HSE06+D3(BJ) run on GaCl in Cmcm, +0.8% uniaxial strain along [001] (remark: doubtful: it relaxed to a cell whose proportions differ from the given one's by over 8%) finished: theoretical bandgap energy = 1.3 eV
r²SCAN run on ZrGe2O6 in P-31m, +6.75% shear strain between [11-20] and [0001] finished: E_strain = 22.70 meV atom⁻¹, tangential stress = 10.34 GPa
r2SCAN+D4 run on In3AlS6 in Cm finished: ΔHf = -0.9 eV/atom
r²SCAN run on MgZnSe2 in P-4m2 finished: lattice thermal conductivity (κxx + κyy + κzz)/3 at 300 K = 15.49 W/(m K), κL perpendicular to c at 300 K = 16.18 W/(m K), lattice thermal conductivity in the c direction at 300 K = 14.13 W/(m K), Tr(κL)/3 at 300 K with zero isotopic mass variance = 16.52 W/(m K)
TM run on SrZn2GaSi in I4mm finished: ΔHf = -0.4 eV/atom
r²SCAN run on CuPt-ordered GaAlAs2 in R3m finished: unit-cell parameter a = 4.012 Å, cell length c = 19.65 Å, theoretical density = 4.485 g/cm^3, nearest-neighbor distance averaged over all atoms = 2.455 Å, shortest interatomic distance involving Ga = 2.457 Å
CHGNet 0.3.0 (machine-learned potential) run on BaPbLu4O8 in Amm2, +1.5% biaxial strain in the (001) plane finished: E_strain = 3.516 meV atom⁻¹, mean in-plane stress (negative in compression) = 2.473 GPa
PBEsol run on Mg2PtO4 in Pbam finished: average electron effective mass = 0.84 m_0
HSE06 run on Ca2PtBi3 in R32 finished: theoretical bandgap energy = 0.0 eV
LDA run on hexagonal close-packed Rh finished: elastic constant C13 = 219.0 GPa, elastic constant C33 = 539.6 GPa, elastic constant C44 = 88.68 GPa, Poisson's ratio (Voigt–Reuss–Hill average) = 0.326, longitudinal sound speed in the polycrystalline material = 6.131 km/s, polycrystalline transverse sound velocity = 3.113 km/s; vs expt.: Rh (Fm-3m): Poisson's ratio 0.27, longitudinal speed of sound 6 km/s (polycrystal), transverse speed of sound 3465 m/s (polycrystal, 293 K)
r2SCAN+D4 run on rock-salt InP in Fm-3m finished: volume = 21 Å3/atom; vs expt.: InP (F-43m): volume 25.27 Å³/atom (diffraction)
PBEsol run on Ge3S2BrCl in Cm finished: ΔHf = -0.5 eV/atom
PBEsol+U run on HfZrIr2As2 in P-4m2 (remark: doubtful: the gap is so narrow that the bands may be crossed or inverted) finished: theoretical bandgap energy = 0.1 eV
r²SCAN run on Hf2Pt2S2Te5Se in Cm finished: bulk modulus = 24 GPa
PBEsol run on Zr6InGa in Pm-3 finished: volume = 21 Å3/atom
M06-SX run on SrO in P63/mmc finished: theoretical bandgap energy = 3.8 eV; vs expt.: SrO (Fm-3m): band gap 5.7 eV